In3P2N in Imm2 / PET-MAD-S 1.6 (machine-learned potential) / formation energy -0.21 eV/atom
W₂Ta₂CN₃ in #6 / MACE-MPA-0 (machine-learned potential) / shear modulus (Hill average) 137.0 GPa / Young's modulus (Hill average) 364.7 GPa / Poisson's ratio (Hill average) 0.331 / longitudinal speed of sound in a polycrystal 5.929 km/s / transverse speed of sound in a polycrystal 2.981 km/s / elastic Debye temperature 453.8 K
GaSc₂N₃ in #71, under biaxial strain of +2.4% in the (001) plane / DFT (r2SCAN) / longest distance from Ga to its first shell of neighbours 2.300 Å / strain normal to the (001) plane -1.048 %
CSi₅ in #12 / DFT (PBEsol) / volume 16.4 Å³/atom
MgAgZn4Al6 in C2/m / DFT (r2SCAN) / formation energy 0.04 eV/atom
MnCr₃Hf₂ in #166, under uniaxial strain of +3.6% in the [112̄0] direction, other dimensions fixed / DFT (r2SCAN) / lowest optical phonon at the zone centre (negative if imaginary) 148.7 cm⁻¹
CdPdAu6 in I4/mmm / PET-MAD-S 1.6 (machine-learned potential) (remark: without LO-TO splitting) / highest zone-center phonon frequency 152 cm-1
CuPS in Pmn21 / DFT (r2SCAN) / density 4.345 g/cm³ / mean distance to the nearest neighbour 2.148 Å / lattice constant a 3.446 Å / lattice constant b 4.880 Å / lattice constant c 5.753 Å / mean distance from the S site to its 4 nearest neighbours 2.378 Å
AlZnAgSc in #216, under biaxial strain of +1% in the (001) plane / MACE-MPA-0 (machine-learned potential) / lowest optical phonon at the zone centre (negative if imaginary) 111.9 cm⁻¹
InCuZr in #186 / mBEEF / volume 18.8 Å³/atom
2H-CuAlO2 in P63/mmc, at 4 GPa / DFT (r2SCAN) / volume 9.7 Å³/atom; vs lab value: CuAlO2 (P63/mmc) at ambient pressure: volume 9.99 Å³/atom (diffraction)
ZnCdMg₂Te₄ in #8, +0.75% uniaxial deformation along [010] / DFT (r2SCAN) / calculated smallest direct gap 1.952 eV
GaAlBaTe₄ in #111 / HISS / mean electron effective mass 0.28 m_e
W3Fe in R-3m / revTPSS / net magnetic moment 0.00 μB/atom
InCuPdHf in #216 / DFT (PBEsol) / formation energy -0.47 eV/atom
TlRhTiMg in #216 / hybrid DFT (HSE06) / calculated band gap 0.73 eV
AlRu₃NbTi in #38 / WC / calculated band gap 0.00 eV
Al₂GaN₃ in #186, under 16 GPa / DFT (PBEsol) / volume 10.0 Å³/atom
MoS₃ in #173 / hybrid DFT (HSE06) / volume 21.1 Å³/atom
Al₃PtZr₂ in #156 / DFT (r2SCAN) / density of states within about 0.2 eV of the Fermi level 0.646 states/eV per atom
V₃Ti₃C₄Si₂ in #156, same cell size and shape as Ti₃Ta₃C₄Si₂ / DFT (r2SCAN) / density of states within about 0.4 eV of the Fermi level 0.478 states/eV per atom
monoclinic CaSi₂O₅ / DFT (r2SCAN) / lowest optical phonon at the zone centre (negative if imaginary) 115.4 cm⁻¹ / mean electronic relative permittivity 3.095 / long-wavelength refractive index (mean over directions) 1.759
Al₅CuAg₄ in #187 / hybrid DFT (HSE06) / lowest optical phonon at the zone centre (negative if imaginary) 35.41 cm⁻¹
PdBaTe in #63 / DFT (r2SCAN) / volume 29.4 Å³/atom
gupeiite (Fe₃Si), -2.4% uniaxial deformation along [001] / DFT (PBEsol) / lowest optical phonon at the zone centre (negative if imaginary) 265.9 cm⁻¹
SnHfGe₂O₈ in #65 / DFT (PBEsol) / mean electron effective mass 0.28 m_e
CoZn₆MnN₂ in #139 / DFT (r2SCAN) (remark: doubtful: the cell isn't fully relaxed) / net magnetic moment 0.37 μB/atom
Al₃Ni₂ in #194, same cell size and shape as Ni₂Si₃ / HSEsol / calculated band gap 0.00 eV
AgYSe₂ in #113 / DFT (r2SCAN) / mean electronic relative permittivity 7.835 / long-wavelength refractive index (mean over directions) 2.799
Ca₄SbTe₂Cl in #139 / DFT (PBEsol) / elastic Debye temperature 255.9 K
KC₂N₂Br in #12 / DFT (PBEsol) / lowest optical phonon at the zone centre (negative if imaginary) -97.79 cm⁻¹ / mean electronic relative permittivity 2.406 / long-wavelength refractive index (mean over directions) 1.551
In₂TeSe in #99 / hybrid DFT (HSE06) / formation energy -0.38 eV/atom